portlandite calcium dihydroxide / SCAN / cell parameter a 3.572 Å / lattice parameter c 4.795 Å; vs experimental value: a = 3.6, c = 4.9 Å (CdI2 type)
half-Heusler titanium cobalt antimonide / PBE0 / cell parameter a 5.814 Å; vs experimental value: a = 5.883 Å (C1b half-Heusler, X-ray powder diffraction)
dicalcium magnesium disilicate (Ca$_{2}$MgSi$_{2}$O$_{7}$) (P$\bar{4}$2$_{1}$m, #113) / RPBE / cell parameter a 7.990 Å / lattice parameter c 5.132 Å; vs experimental value: a = 7.84, c = 5.015 Å (åkermanite)
BaCoF$_{4}$ (Cmc2$_{1}$, #36) / HSE / cell parameter a 4.182 Å / cell parameter along the b axis 14.809 Å / lattice parameter c 5.913 Å; vs experimental value: a = 4.21, b = 14.628, c = 5.852 Å (diffraction, on the paper's own axes)
antifluorite diberyllium boride (Fm$\bar{3}$m, #225) / optB88-vdW / cell parameter a 4.567 Å; vs experimental value: a = 4.661 Å (fluorite type)
lanthanum copper oxysulfide (LaCuOS) (P4/nmm, #129) / GGA-PBEsol / cell parameter a 3.935 Å / lattice parameter c 8.386 Å; vs experimental value: a = 3.993, c = 8.553 Å (ZrCuSiAs type)
Ag$_{2}$GeS$_{3}$ (Cmc2$_{1}$, #36) / SCAN / cell parameter a 11.767 Å / cell parameter along the b axis 7.019 Å / lattice parameter c 6.451 Å; vs experimental value: a = 11.788, b = 7.075, c = 6.343 Å (300 K, synchrotron powder XRD, on the paper's own axes)
Ba2CuTeO6 (C2/m) / BEEF-vdW (remark: it relaxed far from the starting structure) / cell parameter a 10.780 Å / cell parameter along the b axis 5.747 Å / lattice parameter c 10.277 Å / lattice parameter β 105.66 °
YSi2 (P6/mmm) / BLYP / cell parameter a 4.169 Å / lattice parameter c 4.055 Å; vs experimental value: a = 3.83, c = 4.14 Å (diffraction)
Co$_{3}$Sn$_{2}$S$_{2}$ (R$\bar{3}$m, #166) / LDA / cell parameter a 5.242 Å / lattice parameter c 12.853 Å; vs experimental value: a = 5.368 Å (rhombohedral)
thorium oxide selenide (ThOSe) (P4/nmm, #129) / r2SCAN+rVV10 / cell parameter a 4.028 Å / lattice parameter c 7.031 Å; vs experimental value: a = 4.038, c = 7.019 Å (PbFCl type, X-ray diffraction)
corundum (aluminum(III) oxide) / GGA-PBEsol / cell parameter a 4.774 Å / lattice parameter c 13.014 Å; vs experimental value: a = 4.759, c = 12.99 Å (corundum, powder XRD)
red bronze KMo$_{3}$O$_{9}$ / r²SCAN / cell parameter a 14.637 Å / cell parameter along the b axis 7.665 Å / lattice parameter β 92.64 °
dilanthanum trisulfide (La$_{2}$S$_{3}$) (Pnma, #62) / r2SCAN0 / cell parameter a 7.616 Å / cell parameter along the b axis 4.152 Å / lattice parameter c 15.913 Å; vs experimental value: a = 7.66, b = 4.22, c = 15.95 Å (diffraction, on the paper's own axes)
caesium tin iodide (CsSnI$_{3}$) (Pnma, #62) / revPBE (remark: it relaxed far from the starting structure) / cell parameter a 9.067 Å / cell parameter along the b axis 12.751 Å / lattice parameter c 8.933 Å; vs experimental value: a = 10.35, b = 4.763, c = 17.684 Å (300 K, X-ray diffraction, on the paper's own axes)
ScNi2 (Fd-3m) / BEEF-vdW / cell parameter a 6.942 Å; vs experimental value: a = 6.926 Å (C15 Cu2Mg type)
AgBiP$_{2}$S$_{6}$ (P$\bar{1}$, #2) / PBE0 (remark: it relaxed far from the starting structure) / cell parameter a 6.465 Å / cell parameter along the b axis 7.556 Å / lattice parameter c 9.975 Å / α 95.91 ° / lattice parameter β 89.43 ° / angle between the a and b axes 97.01 °; vs experimental value: a = 6.383, b = 7.144, c = 9.537 Å (single crystal, 298 K, single-crystal X-ray diffraction, on the paper's own axes)
Y-124 (Y-124) / vdW-DF3-opt2 / cell parameter a 3.884 Å / cell parameter along the b axis 27.000 Å / lattice parameter c 3.836 Å; vs experimental value: a = 3.868, b = 27.15, c = 3.834 Å (11 K, diffraction, on the paper's own axes)
strontium dihydroxide (Sr(OH)$_{2}$) (Pnma, #62) / GGA-PBEsol / cell parameter a 9.793 Å / cell parameter along the b axis 3.883 Å / lattice parameter c 5.927 Å
spinel FeV$_{2}$O$_{4}$ / LAK / cell parameter a 8.476 Å; vs experimental value: a = 8.439 Å (spinel)
CuB2O4 (I-42d) / HSE / cell parameter a 11.479 Å / lattice parameter c 5.628 Å; vs experimental value: a = 11.528, c = 5.607 Å (tetragonal)
cubic perovskite strontium metagermanate / RPBE / cell parameter a 3.892 Å
potassium triniobate (KNb$_{3}$O$_{8}$) (Cmcm, #63) / revTPSS / cell parameter a 3.827 Å / cell parameter along the b axis 21.571 Å / lattice parameter c 8.983 Å; vs experimental value: a = 3.799, b = 21.16, c = 8.903 Å (diffraction, on the paper's own axes)
vanadium trichloride (VCl$_{3}$) (R$\bar{3}$, #148) / vdW-DF3-opt2 / cell parameter a 5.920 Å / lattice parameter c 17.114 Å; vs experimental value: a = 6.012 Å (BiI3 type)